Formula	Symmetry	Case	Method	Result	experiment
cristobalite-type BPO4	I-4	-0.8% biaxial strain in the (001) plane	DFT-PBEsol	calculated E_g^dir 7.549 eV	-
ordered Ta0.5Nb0.5S4	P422	-	DFT-PBEsol	density of states N(E) averaged over approximately E_F ± 0.2 eV 0.250 states/eV per atom	-
high quartz (SiO2)	-	uniaxial [0001] strain of +1%	DFT-PBE	calculated E_gap 5.51 eV	unstrained SiO2 (phase not stated): band gap 9.0 eV (indirect)
Ru3Ir	Pmm2	-	DFT-PBE	density of states N(E) averaged over approximately E_F ± 0.2 eV 0.858 states/eV per atom	-
ZnFeTe2	Pmmm	-	DFT-PBEsol	density of states N(E) averaged over approximately E_F ± 0.4 eV 0.912 states/eV per atom; maximum atom-resolved spin moment 2.855 Bohr magnetons	-
ordered Ge0.75Si0.25	P-4m2	-	GFN1-xTB (tight binding)	cell volume per atom 23.7 Å^3/atom	-
Pb2HfTaO6	P4/mmm	-	MACE-MPA-0 (machine-learned potential)	lowest ω_opt(Γ) (< 0 if imaginary) -64.29 1/cm	-
Bi2O2Se	I4/mmm	-	RPBE	cell volume per atom 20.4 Å^3/atom	volume 18.49 Å³/atom (diffraction)
Pb3P2As4Cl4	P3m1	-	rev-vdW-DF2	cell volume per atom 26.7 Å^3/atom	-
In2GaAl2P5	R3m	-	DFT-PBEsol	lowest ω_opt(Γ) (< 0 if imaginary) 43.38 1/cm	-
Pb2SnTiO6	P4/mmm	-	DFT-PBE	lattice constant a 4.054 angstrom; cell length c 8.052 angstrom; crystallographic density D_x 8.496 g/cc; mean distance to the closest neighbouring atom 2.156 angstrom; minimum distance from Pb to any other atom 2.801 angstrom	-
Ta3Mo3N4	P4mm	-	DFT-PBEsol	lattice constant a 3.020 angstrom; cell length c 12.52 angstrom; crystallographic density D_x 12.90 g/cc; mean distance to the closest neighbouring atom 2.158 angstrom; minimum distance from Mo to its nearest neighbors 2.117 angstrom; longest Mo–X distance (X = first-shell neighbor) 2.225 angstrom	-